Simulation summary

- AlNaPo₂ (Ibam, no. 72), NM calculation: r2SCAN+rVV10 volume per atom 31.1 Å^3/atom
- CdBaS₂ (Pnma, no. 62): DFT-r2SCAN shear elastic modulus 21 GPa, tensile modulus 52 GPa
- In₅Sc₃(221) surface (Cmmm, no. 65): DFT-r2SCAN ΔE_ads of undissociated NH₃ at the r²SCAN level -1.09 eV
- Ti₁₂HgPb₇O₃₂ (Cm, no. 8), start: r²SCAN: GW (G0W0@r2SCAN) calculated band gap 2.99 eV
- Ga₂SbP (I4̄2d, no. 122): DD-r2SCANH with spin-orbit coupling smallest vertical gap relative to the band gap Eg, both from DD-r2SCANH 0.03 eV
- CeRuB2 (Pnma), (101) surface: DFT-r2SCAN ΔE_ads of undissociated H₂O at the r²SCAN level -0.89 eV
- chalcopyrite InLiTe₂: DFT-r2SCAN high-frequency dielectric constant ε∞ (r2SCAN) 6.43
- SnMgTl₂Se₄ (I4̄2m, no. 121): a search for surface states (r2SCAN+rVV10) (remark: may differ on a face or cut of like energy; a narrow gap among heavy atoms, without spin-orbit coupling) surface band gap (semilocal DFT) 0.89 eV
- Be₇CuAg₁₆Ge₈S₃₂ (I4̄, no. 82): DFT-r2SCAN bulk modulus B 70 GPa
- Mg₂C (Fm3̄m, no. 225): r2SCANh volume per atom 13.2 Å^3/atom
- BaZr(PO4)2 (P-3m1): r2SCAN+rVV10 volume per atom 14.9 Å^3/atom
- InScSe₃ (Fddd, no. 70): DFT-r2SCAN ΔHf -1.26 eV per atom
- TaY₄N₅ (I4, no. 79): DFT-r2SCAN calculated band gap 0.00 eV
- MnPd4 (I4/m), (121) surface: DFT-r2SCAN energy of hydrogen adsorption with the regularized-restored SCAN (r²SCAN) functional -0.59 eV, energy of sulfur adsorption with the regularized-restored SCAN (r²SCAN) functional -1.467 eV, hydrogen adsorption energy minus sulfur adsorption energy with the r2SCAN meta-GGA functional 0.87 eV
- Co₂Sc₃Ge₃ (Cmcm, no. 63): DFT-r2SCAN theoretical density 5.93 g/cm³, decomposition energy (negative if stable) 12 meV per atom, atomisation energy per atom 4.87 eV per atom, N(EF) 0.35 per eV per atom
- Ti₅Se(001) surface (C2/m, no. 12): DFT-r2SCAN surface energy per unit area 0.97 J m⁻²
- TbCoSi (P4/nmm): DFT-r2SCAN (remark: 4f moments left out) maximum local magnetic moment 0.91 Bohr magnetons, μ_0M_s 0.00 T, spin polarization ratio at the Fermi energy (absolute value) 0.00 %, E(lowest non-FM order) − E(FM) -16 meV per magnetic atom
- IrRbS₂ (R3̄m, no. 166): DD-r2SCANH with spin-orbit coupling smallest vertical gap relative to the band gap Eg, both from DD-r2SCANH 0.17 eV
- PtGeSe (Pca21), neutral Se vacancy: r2SCAN+rVV10 ΔM_tot per vacancy 0.00 Bohr magnetons
- Pt₄Fe₃ (I4/mmm, no. 139): DFT-r2SCAN volume per atom 14.1 Å^3/atom
- CaGe₄O₉(100) surface (C2, no. 5): DFT-r2SCAN surface energy per unit area 1.16 J m⁻²
- SnZrO₄ (Cmmm, no. 65): evGW0 calculated band gap 4.59 eV
- MoSn₁₅Ni₁₆O₄₈ (P1, no. 1): r2SCAN+U (remark: the magnetic order is undecided) magnetic moment 0.23 Bohr magnetons per atom
- Pt₆TaMg (Fm3̄m, no. 225): DFT-r2SCAN magnetic moment 0.00 Bohr magnetons per atom
- La₃Si(210) surface (P4₂/n, no. 86): DFT-PBEsol work function Φ 2.97 eV
- CdAg₂GeTe₃Se (P1, no. 1): DFT-HSE06 calculated smallest direct band-gap energy Eg,dir 0.92 eV
- GeClF₃ (Cmc2₁, no. 36): r2SCAN+rVV10 magnetic moment 0.00 Bohr magnetons per atom
- Bi2O2Se (I4/mmm), (001) surface: band alignment in G0W0 (on r2SCAN's bands) (remark: about 0.6 eV more on a face of like energy) limiting driving force for water splitting at pH 7 on the most stable surface (G0W0) -0.84 eV
- Pd₃Mn₂(107) surface (I4/mmm, no. 139): RPBE work function Φ 4.41 eV
- Al₂GaN₃ (Cmc2₁, no. 36): DD-r2SCANH with spin-orbit coupling smallest vertical gap relative to the band gap Eg, both from DD-r2SCANH 0.00 eV
- monoclinic FePO₄: DFT-HSE06 volume per atom 14.0 Å^3/atom [lab value: volume = 13.69 Å³/atom (295 K, diffraction)]
- Cd24Be5SnSe30 (C2): HSEsol volume per atom 25.8 Å^3/atom